Computed values

According to MACE-MPA-0 (machine-learned potential), Co1 Cu1 Ti1 W1 (space group Pmmm, #47) (under uniaxial strain of +2% in the [001] direction, other dimensions fixed) has an elastic strain energy of 4.710 meV/atom and a uniaxial stress (tension positive) of 5.487 GPa.

At the LDA level, Ru2Co (space group P-62m) shows a mean atomic volume of 12 Å^3/atom.

At the MACE-MPA-0 (machine-learned potential) level, Na2 O4 Pd3 (space group Immm, #71) shows a heat of formation of -1.0 eV per atom.

At the WC level, Al3 Ca3 Pt1 Sn2 (space group P-62m, #189) shows a mean atomic volume of 22 Å^3/atom.

According to PBEsol, A15 Cr₃Pt (P = 1.5 GPa) has a DOS near EF (about ±0.2 eV) of 1.463 states/eV per atom.

According to HSE06, ordered W₀.₆₂₅Mo₀.₃₇₅ (space group P4/mmm, #123) has a heat of formation of 0.0 eV per atom.

According to HSE06, Mo1 Ru1 W2 (space group Fm-3m, #225) has a DOS near EF (about ±0.2 eV) of 0.788 states/eV per atom, a mean Fermi speed of 4.864 10⁵ m/s, a Hill shear modulus of 118.8 GPa, a Hill-averaged Young's modulus of 317.2 GPa, a stiffness matrix element C11 of 451.8 GPa and a stiffness matrix element C12 of 255.3 GPa.

At the OFR2 level, La1 O4 Y1 (space group Cm, #8) shows a mean atomic volume of 14 Å^3/atom.

At the PBEsol level, Mo1 Rh3 Ru3 W1 (space group Amm2, #38) shows a lowest optical-branch frequency at the BZ center (negative for an imaginary mode) of 118.9 1/cm, an electron-phonon interaction constant lambda of 0.297 and an electron mean free path λ (300 K) of 9.662 nm.

According to PET-OMAD-S (machine-learned potential), CaMgSi3 (space group Pmn21) has a heat of formation of -0.1 eV per atom.

According to LDA, Cd1 Cs1 P1 (space group P-6m2, #187) has an average electron effective mass of 0.07 mₑ.

At the r²SCAN level, K1 S2 Y1 (space group P-3m1, #164) shows a mean atomic volume of 26 Å^3/atom. As measured, K1 S2 Y1 (R-3m) has a volume of 25.54 Å³/atom (293 K, diffraction).

At the r2SCAN+D3(BJ)-ATM level, ZnAl2HfO6 (space group R3) (remark: without LO-TO splitting) shows a highest phonon wavenumber at q = 0 (without LO–TO splitting) of 723 1/cm.

According to SCAN, AgRhS2 (space group P3m1) has a mean atomic volume of 18 Å^3/atom.

According to HSE06, Co9 Ta2 Ti1 (space group P-3m1, #164) ((0001)-plane biaxial strain: -1.5%) has a DOS near EF (about ±0.4 eV) of 0.261 states/eV per atom, an elastic strain energy of 10.15 meV/atom and an average in-plane stress (tensile positive) of -9.773 GPa.

At the r²SCAN level, NbRu3 (space group I4/mmm) shows an in-plane ρλ product of 5.684 10⁻¹⁶ Ω m², a (ρλ)_c of 5.423 10⁻¹⁶ Ω m² and a relative energy E_rel (reference: P63/mmc structure) of 50.32 meV/atom.

According to HSE06, Cd1 O6 Ta2 (space group C2/m, #12) (remark: doubtful) has an average electron effective mass of 0.89 mₑ.

According to r²SCAN, Br4 Ge1 Na2 (space group Cmmm, #65) (keeping the Na₂SnBr₄ lattice) (remark: without LO-TO splitting) has a highest phonon wavenumber at q = 0 (without LO–TO splitting) of 189 1/cm.

At the r²SCAN level, Ba1 Pt1 Zn1 (space group P6₃/mmc, #194) shows a lowest optical-branch frequency at the BZ center (negative for an imaginary mode) of 48.33 1/cm.

According to r²SCAN, ordered Cd₀.₆₂₅Zn₀.₃₇₅Se₀.₅Te₀.₅ (space group R3m, #160) has a mean atomic volume of 30 Å^3/atom.

According to PET-OMat-S+D3(BJ) (machine-learned potential), Hg1 Mg3 S2 Se4 Zn2 (space group P1, #1) has a mean atomic volume of 24 Å^3/atom.

At the PET-OMat-S (machine-learned potential) level, Cs2ZnO2 (space group I4/mmm) shows a mean atomic volume of 28 Å^3/atom.

At the HSE06 level, VNb2 (space group I4/mmm) (on the lattice of VMo2) shows a DOS near EF (about ±0.2 eV) of 1.147 states/eV per atom and a mean Fermi speed of 5.098 10⁵ m/s.

At the HSE06 level, Rh1 Ta5 (space group P4/mmm, #123) ((001)-plane biaxial strain: +2%, cell clamped out of plane) shows a lowest optical-branch frequency at the BZ center (negative for an imaginary mode) of 68.23 1/cm.